At the r²SCAN level, TbAu3Cd3 (space group Fmm2) shows a mass density of 12.70 g/cm^3, an energy above the convex hull of competing phases of 43 meV per atom and a N(EF) of 0.39 per eV per atom.

According to GGA-PBE, KFe2S3 (space group Cmcm) has a mass density of 3.01 g/cm^3, an energy above the convex hull of competing phases of -15 meV per atom and an E_coh per atom of 4.07 eV atom⁻¹. In experiments on it, the density is 3.1 g/cm³ (rasvumite).

According to r²SCAN, Y2Pt2AgPb2 (space group P-4m2) has an atomic volume of 22.8 Å³ per atom.

At the r²SCAN level, gadolinium fluoride (space group Pnma) shows a bulk modulus B0 of 126 GPa.

According to r²SCAN, K4CuFeS4 (space group I222) has an atomic volume of 25.5 Å³ per atom.

According to PET-MAD corrected by r2SCAN, barium aluminate (space group P6_322) (temperature: 1200) has an average linear CTE (300–1200 K, MD with a DFT-corrected MLIP) of 9.4 10⁻⁶/K, a highest minus lowest linear CTE along the crystallographic axes (300 to 1200 K, molecular dynamics with a DFT-corrected force field) of 5.6 10⁻⁶/K and a magnitude of the mean linear thermal expansion coefficient from 300 to 1200 K of 9.4 10⁻⁶/K.

At the r²SCAN level, SnBi2 (space group R-3m) shows a formation energy per atom of 0.06 eV atom⁻¹.

According to HSE, Li8ZrO6 (space group R-3) has a theoretical Eg of 6.65 eV.

According to r2SCAN+U, manganese carbonate (space group P2/c) has a mass density of 3.56 g/cm^3 and an energy above the convex hull of competing phases of 35 meV per atom. Experimentally, MnCO3 (rhombohedral, R-3c) has a density of 3.7 g/cm³ (single crystal).

At the r²SCAN level, silver hexacyanocobaltate (space group P-31m) shows a mass density of 3.14 g/cm^3, an energy above the convex hull of competing phases of 370 meV per atom and an E_coh per atom of 5.12 eV atom⁻¹.

At the r2SCAN+U+rVV10 level, iron(II) bromide (space group C2/m) shows a maximum local magnetic moment of 3.64 μ_B, a μ0M of 0.00 T and an energy of the lowest non-ferromagnetic order relative to the ferromagnetic state of -1 meV per magnetic atom. Experimentally, FeBr2 (P-3m1) has an ordered moment of 4.2 μB (for Fe, 4.2 K) and a saturation moment per atom of 1.416 μB (in a saturating field, 4.2 K, magnetization above the metamagnetic transition at 3.15 T).

According to r²SCAN, YBeC (space group P4/nmm) has a net magnetization of 0.00 μ_B/atom.

At the r2SCAN+U level, Ba6Co6O17 (space group Cm) shows a formation energy per atom of -1.95 eV atom⁻¹.

According to the RPA on formation and cohesion (on PBE's orbitals), Rh2TiAl (space group Fm-3m) has a formation energy from exact exchange plus RPA correlation (EXX+RPA) of -1.00 eV atom⁻¹ and a RPA cohesive energy of 5.65 eV atom⁻¹.

According to HSE, Li3AuO3 (space group P4_2/mnm) has a theoretical lowest direct bandgap of 3.82 eV.

At the r²SCAN level, Li6UO6 (space group R-3m) shows a formation energy per atom of -2.57 eV atom⁻¹.

At the HSE level, LaAuO3 (space group C2/m) shows a theoretical Eg of 3.59 eV.

At the PBE0 level, monoclinic lithium carbonate shows a formation energy per atom of -1.98 eV atom⁻¹. Experiment gives it a formation enthalpy of -1200 kJ/mol (thermochemical compilation).

According to PBE+U, CrPu2VO6 (space group P2_1/c) has a mass density of 9.64 g/cm^3 and a N(EF) of 1.05 per eV per atom.

At the r²SCAN level, La2InAlO6 (space group R-3) shows a mass density of 6.88 g/cm^3, an energy above the convex hull of competing phases of 44 meV per atom and an E_coh per atom of 6.25 eV atom⁻¹.

At the r2SCAN+U level, Mn(HPO3)(HPO4) (space group P1) shows a net magnetization of 0.00 μ_B/atom.

At the GGA-PBE level, Ce2AlSi3 (space group Imm2) shows a theoretical Eg of 0.00 eV.

At the PBEsol+U+V (U and V by linear response) level, MnHf(BO3)2 (space group R-3) shows a largest atomic magnetic moment from PBEsol+U+V of 4.34 μ_B.

According to r2SCAN+rVV10, CaNi2GeAs (space group P4/nmm) has a formation energy per atom of -0.66 eV atom⁻¹.

According to r2SCAN+U, MnFe2TiO6 (space group R3) has an atomic volume of 10.5 Å³ per atom.

At the r²SCAN level, Mn2Co4InSb (space group P4/mmm) shows a mass density of 9.17 g/cm^3, an E_coh per atom of 3.88 eV atom⁻¹ and a N(EF) of 0.434 per eV per atom.

According to r2SCAN+rVV10, Tl2CdTe4 (space group I-4) has a shear modulus of 13 GPa and a Young's modulus of 34 GPa.

At the r²SCAN level, NaAgPO4 (space group Pccm) shows a mass density of 3.57 g/cm^3 and an E_coh per atom of 4.44 eV atom⁻¹.

At the r²SCAN level, RbScCr2O8 (space group C2/m) shows a formation energy per atom of -2.37 eV atom⁻¹.

At the r²SCAN level, lanthanum scandate (space group R3c) shows a mass density of 5.77 g/cm^3, an energy above the convex hull of competing phases of 21 meV per atom and an E_coh per atom of 7.11 eV atom⁻¹. As measured, LaScO3 (perovskite, Pnma) has a density of 5.786 g/cm³ (from unit-cell volume).

At the r²SCAN level, ordered Rb0.5K0.5Sn (space group Cc) shows a formation energy per atom of -0.37 eV atom⁻¹.

At the r²SCAN level, Al3V(OH)12 (space group P1) shows an atomic volume of 7.0 Å³ per atom.